Calculated properties

Task: estimate the HSE06+D3(BJ) result for ZrSnS3Te (space group P3m1, #156).
Answer: mean atomic volume 23.6 Å3/atom

Task: estimate the MACE-MPA-0 (machine-learned potential) result for lithium niobite (space group R3m, #160).
Answer: mean atomic volume 10.2 Å3/atom
Measurements on LiNbO2 (P63/mmc) find a volume of 9.66 Å³/atom (diffraction).

Task: estimate the optB86b-vdW result for YHfNb2Ge2 (space group P4mm, #99).
Answer: mean atomic volume 19.4 Å3/atom

Task: estimate the rev-vdW-DF2 result for Sc2O2BrI (space group P4mm, #99).
Answer: mean atomic volume 19.5 Å3/atom